Within GGA-PBEsol, the manganese zinc germanide Mn6ZnGe (#123) (remark: not the ground state) is found to have a total magnetic moment per atom of 1.26 μB/atom.
Within GGA-PBEsol, tetrataenite (NiFe) (+1.5% [100] uniaxial strain) is found to have a total magnetic moment per atom of 1.59 μB/atom. Measurements on unstrained Fe0.5Ni0.5 (alloy, Fm-3m) find a saturation moment per atom of 1.69 μB (experimental value quoted from Swartzendruber et al.).
Within LDA, CsTiSSe (#25) is found to have a total magnetic moment per atom of 0.22 μB/atom.
Within PBE+U, the strontium cobalt fluoride SrCoF4 (#140) is found to have a total magnetic moment per atom of 0.50 μB/atom.
Within GGA-PBEsol, intermetallic Hf2VWMn4 (#166) is found to have a total magnetic moment per atom of 0.05 μB/atom.
intermetallic Ru2Co3Ni3 (#115) was studied in GGA-PBE, where its total magnetic moment per atom equals 1.15 μB/atom.
Within PBE+U, BaCo2As2O8 (R-3) is found to have a total magnetic moment per atom of 0.46 μB/atom.
Within revTPSS, the nickel silicide Ni2Si (#194) (in the unit cell of Ni2Ge) is found to have a total magnetic moment per atom of 0.00 μB/atom.
Fe2CoNi (P4mm) was studied in RPBE, where its total magnetic moment per atom equals 1.95 μB/atom.
Within GGA-PBE, intermetallic MnFe3Pd2Co2 (#99) is found to have a total magnetic moment per atom of 2.05 μB/atom.
NiAs-type CrTe (P63/mmc) was studied in HSEsol, where its total magnetic moment per atom equals 1.99 μB/atom. In the lab, it shows a saturation moment per atom of 1.15 μB (NiAs type).
Within optB88-vdW+U, ordered MnSe0.75Te0.25 (#25) (uniaxially strained by -3.6% along [100], zero transverse strain) is found to have a total magnetic moment per atom of 0.00 μB/atom.
Within GGA-PBE, the hafnium vanadium oxide HfV2O6 (#21) ((100) biaxial strain, ε = -2%) is found to have a total magnetic moment per atom of 0.22 μB/atom.
Within GGA-PBEsol, intermetallic RuCoNi (#12) (+1.5% [010] uniaxial strain) is found to have a total magnetic moment per atom of 0.55 μB/atom.
CuZnSn2O6 (R3) (at 16 GPa) was studied in HSE06, where its total magnetic moment per atom equals 0.10 μB/atom.
the cesium cobalt fluoride CsCo2F5 (#74) was studied in PBE+U, where its total magnetic moment per atom equals 0.00 μB/atom.